DFT results

Q: What does SevenNet-l3i5 (machine-learned potential) give for Co8FeRu5Ni2 (#121)?
A: The mean atomic volume is 11.7 Å³/atom.

Task: estimate the HSE06 result for PbCd3S4 (#8).
Answer: mean atomic volume 26.5 Å³/atom

Task: estimate the GGA-PBEsol result for TaCoAl (#189).
Answer: mean atomic volume 13.9 Å³/atom

Task: estimate the GGA-PBEsol result for FeCoPt (#107).
Answer: mean atomic volume 12.4 Å³/atom

Q: What does PET-OMAD-S (machine-learned potential) give for Pd2Au4InSn7 (#1)?
A: The mean atomic volume is 22.5 Å³/atom.

Task: estimate the TM result for InAl2N3 (#44).
Answer: mean atomic volume 11.9 Å³/atom

Task: estimate the PET-OMat-S (machine-learned potential) result for SrCuCl4 (I4/mcm).
Answer: mean atomic volume 25.5 Å³/atom

Q: What does GGA-PBEsol give for ZrCr2Al4 (#139)?
A: The mean atomic volume is 14.7 Å³/atom.

Q: What does SevenNet-0 (machine-learned potential) give for GeHfO3 (R3m)?
A: The mean atomic volume is 14.3 Å³/atom.

Task: estimate the SevenNet-l3i5 (machine-learned potential) result for HgTlInPbBr4 (#8) (remark: doubtful: it relaxed to a cell whose proportions differ from the given one's by over 8%).
Answer: mean atomic volume 39.5 Å³/atom

Q: What does GGA-PBEsol give for RhBiSe (#198)?
A: The mean atomic volume is 20.6 Å³/atom.

Task: estimate the GGA-PBEsol result for KVCl6 (#216).
Answer: mean atomic volume 27.6 Å³/atom

Q: What does SevenNet-l3i5 (machine-learned potential) give for Ni2In3Sn (#224)?
A: The mean atomic volume is 20.1 Å³/atom.

Q: What does r²SCAN give for Ti3PN (#63)?
A: The mean atomic volume is 12.6 Å³/atom.

Task: estimate the GGA-PBEsol result for V6ZnHgN (#139).
Answer: mean atomic volume 12.7 Å³/atom

Q: What does r²SCAN give for Ca4PBr5 (#12)?
A: The mean atomic volume is 30.7 Å³/atom.

Task: estimate the GGA-PBEsol result for Cu3HgCo4S8 (#166).
Answer: mean atomic volume 16.0 Å³/atom

Task: estimate the r2SCAN+rVV10 result for W2Mo2SeTe7 (#8).
Answer: mean atomic volume 25.2 Å³/atom

Task: estimate the GGA-PBEsol result for Fe2CoNi2 (#166).
Answer: mean atomic volume 10.7 Å³/atom

Task: estimate the HSE06 result for La2Os4Ga3CuC2 (#107).
Answer: mean atomic volume 15.9 Å³/atom

Q: What does r²SCAN give for Rh2Pt5 (#12)?
A: The mean atomic volume is 14.9 Å³/atom.

Task: estimate the PET-OMAD-S (machine-learned potential) result for Ca3Hg2AsP3 (#8).
Answer: mean atomic volume 21.8 Å³/atom

Task: estimate the MEAM (force field) result for CoNi (#187).
Answer: mean atomic volume 11.0 Å³/atom

Q: What does GGA-PBEsol give for Ge6TeSeS4 (#8)?
A: The mean atomic volume is 21.1 Å³/atom.

Q: What does HSE06 give for InSnO3 (P-31m)?
A: The mean atomic volume is 17.1 Å³/atom.

Task: estimate the GGA-PBEsol result for TaRhCuGa (#216).
Answer: mean atomic volume 14.2 Å³/atom

Task: estimate the WC result for Bi3SbO2S4 (#8).
Answer: mean atomic volume 22.0 Å³/atom

Q: What does MACE-MPA-0 (machine-learned potential) give for nickel monoboride (NiB) (#141)?
A: The mean atomic volume is 7.9 Å³/atom.
In experiments on NiB (Cmcm), the volume is 8.02 Å³/atom (diffraction).

Q: What does PET-OMat-S (machine-learned potential) give for Tm2Au2In (P4/mbm)?
A: The mean atomic volume is 23.0 Å³/atom.

Q: What does revM06 give for RbLiH2Br2Cl2 (#5)?
A: The mean atomic volume is 25.3 Å³/atom.

Task: estimate the r²SCAN result for Ag12SnGeS2O16 (#119).
Answer: mean atomic volume 14.2 Å³/atom

Task: estimate the r²SCAN result for Li3AcAsP (#12).
Answer: mean atomic volume 19.8 Å³/atom